According to PBEsol, the (010) face of TiVSi4 [P2/c] (film thickness 16.9 Å) has a workfunction of 3.90 eV.

According to r2SCAN, ordered Ba0.5Sr0.5Nb3O6 [R3m] has an electronic density of states near the Fermi level (within about 0.4 eV) of 0.371 states/eV per atom and an alloy formation enthalpy from the R3m parent compounds SrNb3O6 and BaNb3O6 of -6.913 meV per atom.

According to r²SCAN+D4, a neutral As-on-In antisite (next to 1 As and 3 Sb) in In3Ga2As3Sb2 [Cm] (30-atom cell, from the pure elements) (remark: doubtful: it includes the strain energy of another functional's geometry) has an E_f of 1.41 eV.

At the MS2 level, a neutral Ge vacancy (site 1 of 2) in 4H-GeC [P63mc] (under -2% of biaxial strain in the (0001) plane, 32-atom cell) (remark: doubtful: the moment doesn't fit the electron count, so bands are partly filled on this k-mesh) shows a net magnetic moment of the simulation cell (spin only) of 0.500 Bohr magnetons and a highest spin magnetic moment among all atomic sites of 0.203 Bohr magnetons.

According to PET-OMAD-S+D3(BJ) (machine-learned potential), ordered SnS1.5Te0.25Se0.25 [R3m] has a formation energy from the elements of -0.48 eV atom⁻¹.

According to PW91, ScAl2GaO6 [R3] (remark: doubtful: it includes the strain energy of another functional's geometry) has an alloy formation enthalpy from the R3 parent compounds Al3GaO6 and Sc3GaO6 of 32.74 meV per atom.

According to PBE, LaRhSn [P-62m] has an electronic density of states near the Fermi level (within about 0.4 eV) of 0.641 states/eV per atom.

At the PBE+D3 level, the (010) face of demicheleite-(I) (bismuth sulfoiodide) [Pnma] (film thickness 8.3 Å) (remark: doubtful: it includes the strain energy of another functional's geometry) shows a surface formation energy of 0.47 J/m^2.

According to PBEsol, the (111) face of fcc silver (film thickness 12.0 Å) has a workfunction of 4.62 eV. In experiments on it, the work function is 4.53 eV (single crystal, (111) face, recommended from several methods).

At the SevenNet-l3i5+D3(BJ) (machine-learned potential) level, ordered YInAl1.5Ga0.5O6 [R3] shows a Voigt–Reuss–Hill shear modulus of 74.76 GPa, a Hill-averaged Young's modulus of 196.4 GPa, a C11 of 312.6 GPa, a C12 of 161.9 GPa, a C13 of 110.6 GPa and a C33 of 228.5 GPa.

At the r2SCAN level, the (100) face of AuPS4 [I-4] (film thickness 9.8 Å) shows a conduction band minimum below the vacuum level of 5.33 eV.

At the MACE-MPA-0+D3(BJ) (machine-learned potential) level, a two-dimensional crystal of ordered InSe0.5S0.5 [Cm] (1 ML) shows a cleavage energy Ecl of 0.29 J/m^2.

At the SevenNet-l3i5 (machine-learned potential) level, ordered Hf0.5Zr0.5O2 [Pmmn] shows an average volume per atom of 11.5 A^3/atom.

According to LDA, neutral antisite vanadium on the Ti sublattice in TiVO4 [Cmmm] (24-site supercell) has an electronic density of states near the Fermi level (within about 0.4 eV) of 0.487 states/eV per atom, a near-EF spin polarization of 64.94 %, a net magnetic moment of the simulation cell (spin only) of 4.907 Bohr magnetons and a highest spin magnetic moment among all atomic sites of 0.736 Bohr magnetons.

According to LDA, the (10-11) face of GaAlO3 [R-3] (film thickness 16.3 Å) (remark: doubtful: it includes the strain energy of another functional's geometry) has a surface formation energy of 2.36 J/m^2.

According to r2SCAN, TaSi5C6 [P3m1] (remark: doubtful: the average over energy may be far from the value at the Fermi level itself, and can even change the other way) has an electronic density of states near the Fermi level (within about 0.4 eV) of 0.155 states/eV per atom.

According to PBE+D3(BJ), ordered In0.5Ga0.5Se [P-3m1] has a conduction-band effective mass of 0.08 mₑ.

At the TPSS level, WIrO4 [P21/c] (remark: doubtful: it includes the strain energy of another functional's geometry) shows a formation energy from the elements of -1.27 eV atom⁻¹.

At the PBE+D3(BJ) level, a two-dimensional crystal of PdNb2S6 [C2/m] (1 ML) shows an average nearest-neighbor distance ⟨dNN⟩ of 2.403 angstrom, an out-of-plane distance between the outermost atoms of 3.690 angstrom, a lattice parameter along the a axis of 3.236 angstrom and a b-axis length of 18.03 angstrom.

According to PBEsol, the (11-20) surface of Na5Cl4Br [R-3m] (4.0 Å film) has an ionization energy of 6.31 eV.

At the PBE0@PBE level, the (001) face of YNbO4 (yttrium niobate) [P2/c] (film thickness 10.6 Å) shows a calculated energy gap of 6.20 eV. When YNbO4 (C2/c) is measured, the optical gap is 4.4 eV (at an unstated temperature, from Tauc plots of transmittance, on a single crystal).

According to PBE, Ge incorporated on the Si sublattice (GeSi) in orthorhombic zinc silicon nitride (1 in every 8 substituted) has a lattice parameter along the a axis of 5.311 angstrom, a b-axis length of 6.333 angstrom, a unit-cell parameter c of 5.094 angstrom, a mean dopant–neighbour distance over the 4 closest atoms of 1.863 angstrom and a volumetric strain based on volume per atom of 1.338 %.

According to PBE+D3(BJ), ordered In0.5Al0.5Sb [P-4m2] has a Voigt–Reuss–Hill shear modulus of 24.28 GPa, a Hill-averaged Young's modulus of 62.21 GPa, a C11 of 85.03 GPa, a C12 of 21.47 GPa, a C13 of 36.19 GPa and a C33 of 68.61 GPa.

At the PBEsol level, ZrS2 (zirconium disulfide) [Pca21] shows a conduction-band effective mass of 0.81 mₑ.

At the PBE level, Ni2GeSi [Pmc21] shows an electronic density of states near the Fermi level (within about 0.2 eV) of 0.279 states/eV per atom.

According to PET-MAD-S 1.6 (machine-learned potential), the (010) surface of BaN2 [C2/c] (4.4 Å film) has a surface formation energy of 0.72 J/m^2.

At the PBEsol level, Ti2CN [P4/mmm] (remark: doubtful: it includes the strain energy of another functional's geometry) shows a formation energy from the elements of -1.46 eV atom⁻¹.

At the PBEsol level, As incorporated on the Se sublattice (AsSe) (10-fold site) in a sheet of PdTa2S4Se2 (doped with 16.7% arsenic) (remark: doubtful) shows a workfunction of 5.19 eV.

According to RPBE, the (100) face of Ni2InSb [Pmn21] (film thickness 7.6 Å) has a surface formation energy of 1.02 J/m^2.

At the PBE+D3(BJ) level, Mo incorporated on the Sb sublattice (MoSb) (site 3 of 3) in BiSbTe2 [P3m1] (1 in every 9 substituted) shows a highest spin magnetic moment among all atomic sites of 2.081 Bohr magnetons.

According to PBE, tetrataenite (FeNi) has a total magnetic moment per atom of 1.61 μB/atom. When Fe0.5Ni0.5 (alloy, Fm-3m) is measured, the saturation moment per atom is 1.69 μB (experimental value quoted from Swartzendruber et al.).

According to PBE, Si substituting for Sb in Y2Pt2BiSb [R3m] (1 in 4) has a lattice parameter along the a axis of 4.697 angstrom, a unit-cell parameter c of 23.15 angstrom, a mean dopant–neighbour distance over the 4 closest atoms of 2.739 angstrom and a volumetric strain based on volume per atom of -1.079 %.